DFT results

Crystal  Symmetry  System  Method  Remark  Calculated band gap [eV]  expt.
Hf2Rh3Pt3B2  P4mm  -  DFT-LDA  -  0.00  -
Cd$_{4}$Se$_{3}$Te  P3m1  -  rev-vdW-DF2  -  0.00  -
GaSb-I  -  -  GGA-PBEsol  doubtful: so small a gap may close between the k-points  0.02  band gap = 0.67 eV
Cs$_{2}$O  R$\bar{3}$m  +1.5% [0001]/[1$\bar{1}$00] shear strain  revPBE+D3(BJ)  doubtful: it relaxed to a cell whose proportions differ from the given one's by over 8%  1.05  unstrained Cs2O (R-3m): band gap = 2.0 eV
GeInNaS$_{4}$  P6$_{3}$  at a pressure of 2 GPa  GGA-PBE  -  1.28  -
L12 MnZn$_{3}$  -  magnetic ordering: ferromagnetic  GGA-PBEsol  -  0.00  -
CaIn2Se4  Aem2  -  HSE06@PBE  -  2.19  -
MgIn2GeO6  R3  on the lattice of CdIn2GeO6  HSE06@PBE  -  3.05  -
GaAlBi2  Cm  -  revPBE+D3  -  0.00  -
BaO$_{6}$PbTi$_{2}$  P4/mmm  in the unit cell of BaPbHf$_{2}$O$_{6}$  HSE  -  2.80  -
F$_{4}$K$_{2}$OW  Cmcm  -  GGA-PBEsol  -  0.55  -
Ga$_{5}$InN$_{6}$  P3m1  +3% (0001) biaxial strain  HSE06@PBE  -  1.89  -
Mo$_{3}$S$_{4}$Te$_{2}$  -  two-dimensional structure  WC  -  1.47  -
PtAsF  P3m1  at 2 GPa  r²SCAN  -  0.46  -
W2MoN3  P-6m2  -2% uniaxial strain along [1-100]  GGA-PBE  -  0.00  -
2H delafossite AgInO$_{2}$  -  -1% (0001) biaxial strain  DFT-LDA  -  0.15  unstrained AgInO2 (α, delafossite, R-3m): band gap = 1.92 eV
AlGaInP$_{3}$  P3m1  0% unlike-species pairs, P3m1 ordering  PBE0@PBE  -  2.57  -
Cd$_{3}$MgO$_{6}$Zn$_{2}$  P31m  -  GGA-PBEsol  -  0.28  -
TaSiGe2  P-4m2  -  r2SCAN+SOC  -  0.00  -
Hf3ZrO8  I-42m  -  WC  -  4.36  -
Al$_{2}$O$_{5}$Zr  Cmcm  -  HSE03  -  6.20  -
GeN$_{4}$SiZn$_{2}$  P2$_{1}$  ε_[100] = -3%, uniaxial  HSE06@PBE  -  3.92  -
Ge5Si2C  P3m1  -  r²SCAN  -  0.00  -
NaMoO3  Pm-3m  -  r2SCAN+rVV10  -  0.00  -
CaSe$_{4}$Sr$_{3}$  Cmmm  -1.6% (001) biaxial strain  r2SCANh  -  3.10  -
MgNiO$_{6}$Ti$_{2}$  R3  +2% (0001) biaxial strain  HSE  -  4.44  -
cubic O$_{3}$SnSr  -  -  GW (G0W0@PBEsol)  -  2.44  O3SnSr (Pnma): optical gap = 4.1 eV (roughly, an indirect gap, at an unstated temperature)
B$_{2}$Fe$_{3}$Ni  Fmm2  ε_[001] = -3%, uniaxial  DFT-LDA  -  0.00  -
PbSi5N8  I-4  -  DFT-LDA  -  2.11  -
GaTe  -  two-dimensional structure, uniaxial ΔL/L$_{0}$ = +2% along the in-plane direction orthogonal to a shortest lattice vector  HSE  -  2.14  -
CrFeCoAg  F-43m  on the lattice of CrFeCoZn  GGA-PBEsol  -  0.00  -
orthorhombic GeS  -  under biaxial strain of +2.4% in the (100) plane, other dimensions fixed  GLLB-SC  -  2.40  unstrained GeS (orthorhombic, Pnma): band gap = 1.65 eV (direct)